TbCoGe3 (I4mm, No. 107) by r²SCAN => V/N 17.5 Å^3/atom
t-Na3SbS4 by r²SCAN => V/N 23.3 Å^3/atom; vs experiment: volume 23.39 Å³/atom (diffraction)
KAcRh4As4 (P4/mmm, No. 123) by r2SCAN+rVV10 => V/N 20.5 Å^3/atom
Ra4Sr2Al9 (R-3m, No. 166) by r²SCAN => V/N 30.1 Å^3/atom
PbHfO3 (Pbam, No. 55) by r²SCAN => V/N 14.1 Å^3/atom; vs experiment: volume 14.10 Å³/atom (100 K, diffraction)
CsYZnTe3 (Cmcm, No. 63) by r2SCAN+rVV10 => V/N 35.6 Å^3/atom; vs experiment: volume 35.46 Å³/atom (153 K, diffraction)
Zn3S2F2 (I-4m2, No. 119) by PBE => V/N 17.5 Å^3/atom
KNa2AlH6 (R3, No. 146) by r²SCAN => V/N 12.2 Å^3/atom